Compound	Space group	Case	Functional	Volume [Å³ per atom]	experiment
InScCu₂	#71	-	HSE06	16.4	InScCu2 (Fm-3m): volume = 16.09 Å³/atom (diffraction)
barium aluminum niobate	#225	+2.4% uniaxial strain along [111]	rMS-RPBEl	13.1	-
TiMo₂Si₆	#21	-	PBEsol	13.4	-
Zr₂S	#194	-	HSEsol	19.7	-
Mg₂Pb₃S₅	#166	-	rev-vdW-DF2	23.8	-
InGa₂Al₃Sb₆	#156	at 1 GPa	LDA	28.9	-
InCu	P63/mmc	-	LDA	17.8	-
sodium tin bromide	#36	+1.5% biaxial strain in the (010) plane	r2SCAN+rVV10	32.1	-
CsKCl₂	#166	-	HSE06	55.8	-
Al4BNAs4	R3m	-	mBEEF	18.2	-
Ta₅Fe	#123	+1.2% biaxial strain in the (100) plane	HSEsol	16.9	-
Ti₃GaN	#221	-	HSE06	13.5	-